Calculated properties

## ZnGeN2 (space group P21/c), (010) surface, 12.7 Å film
DFT (LDA) results
IP: 6.18 eV

## orthorhombic BAl2As2Sb(100) surface (space group Imm2), 5.8 Å film
DFT-PBEsol results
mean distance to the closest neighbouring atom: 2.233 Å
film thickness t from the outermost nuclear positions: 4.365 Å
shortest interatomic distance: 2.024 Å

## beta-Sn (space group I41/amd), (001) surface, 12.9 Å film
DFT-PBE results
mean distance to the closest neighbouring atom: 3.075 Å
film thickness t from the outermost nuclear positions: 12.30 Å
shortest interatomic distance: 3.009 Å

## rhombohedral In3AlP3Sb (space group R3m), neutral P antisite on the Al site, 32-atom cell
DFT-r2SCAN results
average outward relaxation of the first-neighbor shell around the defect: 0.023 Å
maximum host-atom displacement Δr_max: 0.231 Å

## rhombohedral CaCN2 (space group R-3m), neutral Ca-site vacancy, 32-atom cell
DFT-PBE results
average outward relaxation of the first-neighbor shell around the defect: 0.257 Å
maximum host-atom displacement Δr_max: 0.265 Å

## orthorhombic Ni2InSb(100) surface (space group Pmn2_1), 7.6 Å film
AM05 results
remark: doubtful: it includes the strain energy of another functional's geometry
γ_surf: 1.32 J m⁻²

## ThSb2 (space group P4/nmm), (100) surface, 4.4 Å film
r²SCAN+rVV10 results
calculated energy band gap: 0.00 eV

## hexagonal Sc3Al(0001) surface (space group P6_3/mmc), 9.9 Å film
DFT-PBEsol results
near-Fermi-level density of states (DOS, window half-width ≈ 0.2 eV): 1.629 states/eV per atom

## tetragonal VTaC2 (space group P4/mmm)
rSCAN results
near-Fermi-level density of states (DOS, window half-width ≈ 0.4 eV): 0.506 states/eV per atom

## rhombohedral Mo2As2O(0001) surface (space group R-3m), 18.9 Å film
DFT-PBE results
vacuum work function: 4.52 eV

## Pb2HfTiO6 (space group P4mm), neutral Ti vacancy, 40-atom cell, from the pure elements
r²SCAN+rVV10 results
remark: doubtful: it includes the strain energy of another functional's geometry
E_f: 13.44 eV

## hexagonal BN (space group P-6m2), neutral B-site vacancy (site 1 of 2), 48-atom cell, B-rich
rev-vdW-DF2 results
E_f: 10.03 eV

## orthorhombic W4GeSi7 (space group Amm2), substitutional Zn impurity at the Si site (site 1 of 5), 1 in 21
DFT-r2SCAN results
near-Fermi-level density of states (DOS, window half-width ≈ 0.4 eV): 0.209 states/eV per atom

## monoclinic In2GaAl3As6 (space group C2/m)
DFT (LDA) results
mean atomic volume: 19.4 Å³/atom

## cubic BP
AM05 results
mean atomic volume: 11.6 Å³/atom
experiment: volume = 11.68 Å³/atom (diffraction)

## tetragonal MgCuO2(001) surface (space group I4_1/amd), 6.8 Å film
DFT (LDA) results
vacuum work function: 4.81 eV

## SnSb2Te4 (space group R-3m)
rVV10 results
remark: doubtful: the gap is so narrow that the bands may be crossed or inverted
calculated minimum direct band gap: 0.094 eV

## cubic K2SiF6, substitutional Rb impurity at the K site, 1 in 8
MACE-MPA-0 (machine-learned potential) results
substitution energy E_sub: 0.04 eV

## LaH2F (space group P6/mmm), O substituting for H, 12.5% O
PBE+D3 results
remark: doubtful
net spin magnetisation per cell: 0.110 Bohr magnetons
largest single-site spin moment (m_max): 0.038 Bohr magnetons

## rutile SnO2(100) surface, 7.2 Å film
HSE06@PBE results
remark: doubtful: the step to a band edge, which was taken from another method's bands, may not hold here
calculated energy band gap: 2.81 eV
experiment: bulk SnO2 (P42/mnm): band gap = 3.6 eV (300 K, optical)

## Zr2Ti3 (space group Cm)
DFT-PBEsol results
length of lattice vector a: 10.97 Å
b: 3.045 Å
unit-cell edge length c: 11.42 Å

## Hf2ZrS3Se3, neutral S vacancy (next to 2 Hf and 1 Zr) in a sheet, 27-atom cell
DFT-PBE results
separation of the outermost nuclei along the surface normal: 3.420 Å
average outward relaxation of the first-neighbor shell around the defect: 0.349 Å
maximum host-atom displacement Δr_max: 0.359 Å

## cubic Pb4TeSe3 (space group Pm-3m), substitutional Al impurity at the Pb site (next to 4 Se and 2 Te), 1 in 16
DFT-HSE06 results
calculated largest Eg near the Fermi energy: 0.646 eV
calculated HOMO-LUMO gap: 0.000 eV

## TiPtSe3Te (space group Pm)
r²SCAN+D3(BJ) results
length of lattice vector a: 6.031 Å
b: 3.681 Å
unit-cell edge length c: 6.136 Å
crystal density: 7.404 g cm⁻³
mean distance to the closest neighbouring atom: 2.506 Å
conventional unit cell angle β: 90.57 °

## orthorhombic Al4P3As (space group Amm2), substitutional Te impurity at the As site, under -1.2% of biaxial strain in the (001) plane, 1 in 4
revTPSS results
remark: doubtful: it includes the strain energy of another functional's geometry
substitution energy E_sub: 1.22 eV

## orthorhombic TiSi(010) surface (space group Cmmm), 8.2 Å film
MACE-MPA-0 (machine-learned potential) results
γ_surf: 1.23 J m⁻²

## rhombohedral Bi3Se4 (space group R-3m), two-dimensional (2D) nanosheet, 1 layer
DFT (LDA) results
vacuum work function: 4.79 eV

## monoclinic GeSi2 (space group C2/m), neutral interstitial Cu atom, 36-atom cell, Ge-rich
RPBE results
remark: doubtful: it includes the strain energy of another functional's geometry
E_f: 1.64 eV

## TiWGa6 (space group C2/m)
PET-MAD-S 1.6 (machine-learned potential) results
remark: without LO-TO splitting
ω_max(Γ): 268 1/cm

## β-ZrSi(110) surface, 3.5 Å film
DFT-PBEsol results
γ_surf: 2.56 J m⁻²

## tetragonal PbSrHf2O6 (space group P4/mmm)
DFT-PBE results
mean atomic volume: 14.4 Å³/atom

## cubic CaAu2Cd(110) surface (space group Fm-3m), 4.9 Å film
AM05 results
remark: doubtful
vacuum work function: 2.85 eV